| Compound | Space group | System | Functional | Result | experiment |
|---|---|---|---|---|---|
| Sc8BiSb5 | I-4 | - | HSE06 | DOS within ~0.4 eV of E_F 0.814 states/eV per atom | - |
| In4Bi3SbO8 | R-3m, No. 166 | - | r²SCAN | atomic volume 17 Å3/atom | - |
| β-InSe | P63/mmc | Te substituting for Se, 1 in 16 | DD-RSH-CAM | calculated maximum gap around the Fermi energy 1.504 eV; calculated ε(lowest unoccupied) − ε(highest occupied) 1.504 eV | undoped InSe (P63/mmc): band gap 1.34 eV (single crystal, 17 K, optical absorption edge) |
| LaFe2Si | - | thin film exposing the (11-20) face, ~8 Å thick, indexed on the ordered crystal's axes | PBEsol | E_vac − E_F 3.6 eV | - |
| MnFeSi2 | P21 | - | vdW-DF2 | magnetic moment 0.2 μ_B/atom | - |
| Ni2Si | Fm-3m, No. 225 | (111) surface plane, slab thickness = 12.1 Å | PBEsol | DOS within ~0.2 eV of E_F 0.474 states/eV per atom | - |
| Pb2Sn2SeTe3 | R-3m, No. 166 | (10-10) surface plane, slab thickness = 3.8 Å | HSE12 | calculated E_g 0.2 eV | - |
| CoPt3Ni3 | Imm2, No. 44 | - | SevenNet-0 (machine-learned potential) | bulk modulus B 218 GPa | - |